Simulation summary

Experimentally, MgTi2O5 (Cmcm) has a formation enthalpy of -2509 kJ/mol (298 K, NIST-JANAF thermochemical tables). According to r2SCAN, karrooite (MgTi2O5) (Cmcm) has a formation energy of -3.27 eV/atom.
According to r²SCAN+rVV10, orthorhombic MgSnO3 (magnesium metastannate) (No. 63) has a formation energy of -2.24 eV/atom.
At the HSE06 level, trigonal MgZn4Se5 (No. 156) shows a formation energy of -0.97 eV/atom.
According to r2SCAN, rhombohedral Bi6TeO12 (No. 148) has a formation energy of -1.28 eV/atom.
In the lab, Zn(N3)2 (phase not stated) shows a formation enthalpy of 52 kcal/mol (298.15 K). According to r²SCAN+rVV10, monoclinic Zn(N3)2 (zinc azide) (No. 14) has a formation energy of 0.35 eV/atom.
According to r2SCAN, orthorhombic WMo2NiB3 (No. 63) has a formation energy of -0.50 eV/atom.
At the r2SCAN level, orthorhombic Er3SbTe2 (No. 71) shows a formation energy of -1.43 eV/atom.
According to r2SCAN, monoclinic Y15TiSe16S16 (No. 5) has a formation energy of -1.91 eV/atom.
According to r2SCAN, triclinic Sc8V7WO32 (No. 1) has a formation energy of -3.09 eV/atom.
According to r²SCANh, Cd8Be8O15Se (C2) has a formation energy of -1.89 eV/atom.
At the r2SCAN level, Fe3Pd5 (Cmmm) shows a formation energy of -0.13 eV/atom.
According to HSE06, cubic Y2Se3 (yttrium(III) selenide) (No. 206) has a formation energy of -2.14 eV/atom.